Q: What does PBE give for Ga₈FeHo₂ (P4/mmm)?
A: The unit-cell parameter a is 4.231 Å and the c-axis lattice parameter is 11.16 Å.

Experimentally, IrO2 (P42/mnm) has a volume of 10.68 Å³/atom (diffraction).
Q: What does PET-OMat-S (machine-learned potential) give for rutile-type IrO₂?
A: The volume is 11.0 A^3/atom.

Q: What does rev-vdW-DF2 give for AlBAs₂ (P6̄m2) (remark: doubtful)?
A: The average DOS within approximately ±0.2 eV of the Fermi level is 0.063 states/eV per atom.

Task: estimate the PBEsol result for W2MoSi6 (C2/m) (+1% biaxial strain in the (001) plane) (remark: doubtful: the average over energy may be far from the value at the Fermi level itself, and can even change the other way).
Answer: average DOS within approximately ±0.2 eV of the Fermi level 0.088 states/eV per atom

Q: What does MACE-MPA-0 (machine-learned potential) give for Sc₂O₃ (P3̄m1)?
A: The lowest zone-center optical phonon frequency (negative if imaginary) is 178.1 cm-1.

Task: estimate the PBEsol result for CuLi₂AgS₂ (P6̄m2).
Answer: unit-cell parameter a 4.057 Å, c-axis lattice parameter 6.572 Å, density 4.421 g/cm3 and mean nearest-neighbor separation 2.511 Å

Q: What does GW (G₀W₀@PBE) give for Ga₄Se₃S (R3m)?
A: The calculated lowest direct band-gap energy E_dir is 1.799 eV.

Q: What does r2SCAN give for AlFeBi₂O₆ (P4/mmm)?
A: The average DOS within approximately ±0.2 eV of the Fermi level is 0.121 states/eV per atom and the DOS spin polarization near EF is -34.65 %.

Task: estimate the MACE-MPA-0 (machine-learned potential) result for CrZrHfN₃ (P3m1).
Answer: volume 10.7 A^3/atom

Task: estimate the rev-vdW-DF2 result for Ga₂AlN₃ (Imm2) (under biaxial strain of +1.5% in the (001) plane, other dimensions fixed).
Answer: energy relative to the unstrained structure 5.919 meV atom⁻¹ and mean in-plane stress (negative in compression) 5.818 GPa

In the lab, CuSe (P63/mmc) shows a volume of 19.31 Å³/atom (diffraction).
Q: What does PBEsol give for CuSe (P6₃mc)?
A: The volume is 19.7 A^3/atom.

Q: What does PET-OMat-S (machine-learned potential) give for ZrHf₂CN₂ (Imm2) (remark: without LO-TO splitting)?
A: The highest Γ-point phonon frequency is 594 cm-1.

Task: estimate the PBEsol result for GeSi₅ (P3m1).
Answer: elastic stiffness coefficient c33 186.7 GPa, elastic stiffness coefficient c44 54.59 GPa, Poisson's ratio (Voigt–Reuss–Hill average) 0.225, empirically estimated Vickers hardness 9.122 GPa, longitudinal sound velocity vl (polycrystalline) 7.685 km s⁻¹ and polycrystalline shear wave velocity 4.577 km s⁻¹

Task: estimate the PBE result for GeSi3O8 (Imm2).
Answer: density 4.660 g/cm3, mean nearest-neighbor separation 1.788 Å, unit-cell parameter a 6.078 Å, unit cell dimension b 6.082 Å and c-axis lattice parameter 10.98 Å

Q: What does PET-MAD-S 1.6 (machine-learned potential) give for Hf3Ru3As2P (P-6)?
A: The volume is 15.7 A^3/atom.

Measurements on Ba0.5Sr0.5TiO3 (alloy, Pm-3m) find an optical gap of 3.96 eV (film).
Q: What does GW (G₀W₀@PBE) give for SrBaTi2O6 (P4/mmm) (on the lattice of SrBaHf2O6)?
A: The calculated Eg is 2.42 eV.